tetragonal LiCuAl2Se4 [#82] by MS0 → formation energy from the elements -0.95 eV per atom
trigonal CsRbTeF6 [#143], (0001) in-plane biaxial strain of +1% by SevenNet-l3i5 (machine-learned potential) → energy difference ΔE with respect to the unstrained lattice 0.454 meV atom⁻¹, direction-averaged in-plane stress σip (positive for tension) 0.362 GPa
trigonal MnCdZnO3 [#164], keeping the MgCdZnO3 lattice by HSE06 → total magnetic moment per atom 0.83 μ_B/atom
tetragonal Ba8Ge2AsP [#139] by PBEsol → aggregate compressional wave velocity VP 2.878 km/s, transverse elastic wave velocity in the polycrystal 1.435 km/s, Debye temperature derived from elastic moduli 141.5 K
monoclinic CaBiS2Br [#12], (010) in-plane biaxial strain of +2% by r2SCAN → lowest zone-center optical phonon frequency (negative if imaginary) 31.29 1/cm, mean electronic dielectric constant ε∞ 5.416, n_avg (long-wavelength limit, mean over directions) 2.327
tetragonal ScKF4 [#123] by r2SCAN → ρ 3.296 g/cm^3, nearest-neighbor distance averaged over all atoms 2.240 Å, lattice constant a 3.617 Å, c 6.165 Å, mean distance between the potassium site and the 8 closest atoms 2.617 Å
tetragonal Ba2Sr2Pd [#123] by r2SCAN → density of states within about 0.2 eV of the Fermi energy 0.768 states/eV per atom, isotropically averaged Drude plasma energy 2.481 eV, free-carrier plasma energy in the ab plane 2.627 eV, bare c-axis plasma frequency ωp,c 2.160 eV, product of resistivity and electron mean free path, averaged over directions 32.92 10⁻¹⁶ Ω m², bulk resistivity × MFP, basal plane 29.19 10⁻¹⁶ Ω m²
tetragonal MgGa2SiSb4 [#121] by PBEsol → cell volume per atom 29.3 Å³/atom
orthorhombic ordered In0.4Ga0.6N [#44] by PET-OMat-S (machine-learned potential) → Debye temperature derived from elastic moduli 495.4 K
tetragonal KCuAl2Se4 [#82] by PBEsol → cell volume per atom 24.7 Å³/atom
MnP-type WP [Pnma], -1% biaxial strain in the (010) plane by r2SCAN → lattice constant a 5.680 Å, b 3.295 Å, c 6.145 Å, ρ 12.41 g/cm^3, nearest-neighbor distance averaged over all atoms 2.449 Å, shortest bond length from P to its first coordination sphere 2.449 Å [experimental value: WP (MnP-type orthorhombic, Pnma): a = 5.722, b = 3.243, c = 6.211 Å (300 K, Pnma setting, powder X-ray diffraction, on the paper's own axes); unstrained WP (Pnma): density = 12.4 g/cm³]
LaLu3N2Se2F2 [Cm], +0.5% biaxial strain in the (010) plane by r2SCAN → longest center-to-vertex distance in the N coordination polyhedron 2.358 Å, strain along the (010) plane normal -0.253 %
trigonal BaMgAsH [#156] by PBEsol (remark: without LO-TO splitting) → highest optical phonon frequency at Γ 854 1/cm
monoclinic TiVN2 [#12] by PBEsol → cell volume per atom 8.8 Å³/atom
tetragonal SrPdIrGe2 [#119] by PBEsol → compression modulus 89 GPa
tetragonal TiAg2Zn [#139] by revTPSS → density of states within about 0.2 eV of the Fermi energy 0.494 states/eV per atom, average Fermi velocity 4.141 10⁵ m/s
tetragonal Na2SrBiF [#123] by PET-MAD-S 1.6 (machine-learned potential) → single-crystal elastic constant C44 22.38 GPa, VRH Poisson's ratio 0.202, aggregate compressional wave velocity VP 3.891 km/s, transverse elastic wave velocity in the polycrystal 2.379 km/s, Debye temperature derived from elastic moduli 271.2 K
SrMgAl4 [P6/mmm], +2% uniaxial strain along [11-20] by HSE06 → cell volume per atom 22.5 Å³/atom
SrCaZrPbO6 [R3] by PBEsol → mean electronic dielectric constant ε∞ 5.066, n_avg (long-wavelength limit, mean over directions) 2.251, double refraction (ne − no) -0.050
hexagonal GaAg3 [#187] by r2SCAN → electrical resistivity at 300 K 6.5 μΩ·cm
hexagonal ScRh3B2 [#191], keeping the YRh3B2 lattice by PET-MAD-S 1.6 (machine-learned potential) (remark: without LO-TO splitting) → highest optical phonon frequency at Γ 590 1/cm
monoclinic Cu3AuSb8 [#12] by PBEsol → formation energy from the elements 0.02 eV per atom
monoclinic In3AlN2SbP [#8] by HSE06 → theoretical energy band gap 0.00 eV
LaZn3Al [I4mm] by PBEsol → density of states within about 0.2 eV of the Fermi energy 0.443 states/eV per atom, GH 43.98 GPa, aggregate Young's modulus Y (VRH) 111.2 GPa, single-crystal elastic constant C11 148.5 GPa, single-crystal elastic constant C12 27.99 GPa, single-crystal elastic constant C13 60.51 GPa